Simulation summary

formula & symmetry & case & functional & remark & result & lab value \\
\hline
AuPS2 & - & neutral point defect S_P in a sheet, cell size N_atoms = 32 & MS0 & doubtful & valence band maximum below the vacuum level 5.37 eV & - \\
Na2TiO3 & - & (001) thin film, thickness of about 8 Å, with substitution of the outermost Na by Ag & HSE & - & valence band maximum below the vacuum level 7.00 eV & - \\
MgZr3C2 & P6_3/mmc & neutral point defect V_Mg, cell size N_atoms = 36 & r2SCAN+D3(BJ) & - & electronic DOS in a window of about ±0.4 eV centered on the Fermi energy 0.495 states/eV per atom & - \\
SrNiSi & P213 & (110) surface, 8.8 Å film & SevenNet-0 (machine-learned potential) & - & γ_surf 0.74 J/m^2 & - \\
PdNi3GeSi3 & R3 & neutral Pd-on-Ni antisite, 32-atom cell, from the pure elements & HSE & doubtful: it includes the strain energy of another functional's geometry & defect formation energy -0.04 eV & - \\
(0 1 0) BeCdHgTe3 surface & Cm & t_film = 8.7 Å & HISS+SOC & - & electron affinity 3.38 eV & - \\
TaSnS4 & C2/m & - & mBEEF & - & electronic DOS in a window of about ±0.4 eV centered on the Fermi energy 0.317 states/eV per atom & - \\
MgSn3Zn2O6 & Cm & neutral Mg-on-Zn antisite (site 1 of 2), 24-atom cell, from the pure elements & r2SCAN+D3(BJ)-ATM & - & defect formation energy -2.32 eV & - \\
MnFe2Ni & P3m1 & - & PBEsol+DMFT & - & maximum PM-phase persistent d-shell moment 3.177 μB; maximum instantaneous local moment of a d shell 3.441 μB & - \\
ZrNb2N3 & P-6m2 & point defect S_N (site 1 of 3), 1 of 24 replaced & SevenNet-l3i5 (machine-learned potential) & - & ΔE_sub 1.71 eV & - \\
A15 Nb3Pt & Pm-3n & - & PET-OMAD-S (machine-learned potential) & - & mean atomic volume 16.9 Å^3/atom & volume 17.13 Å³/atom (diffraction) \\
Mg3Hg2Se5 & I-4m2 & (100) surface, 8.5 Å film & GGA-PBEsol & - & valence band maximum below the vacuum level 5.61 eV & - \\
(0001) WCuAl surface & P3_112 & t_film = 4.2 Å & GGA-PBEsol & - & electronic DOS in a window of about ±0.2 eV centered on the Fermi energy 0.995 states/eV per atom & - \\
ZrTiSe4 & P2/m & point defect Sb_Ti, 1 of 4 replaced & HSE06+D3(BJ) & doubtful: it includes the strain energy of another functional's geometry & ΔE_sub 3.66 eV & - \\
arsenic trioxide & C2 & nanosheet, 3 layers thick & HSE06+D3 & - & electron affinity 1.75 eV & - \\
Hf4Ti2SiGe3 & Amm2 & - & r²SCAN & - & bulk modulus B 147 GPa & - \\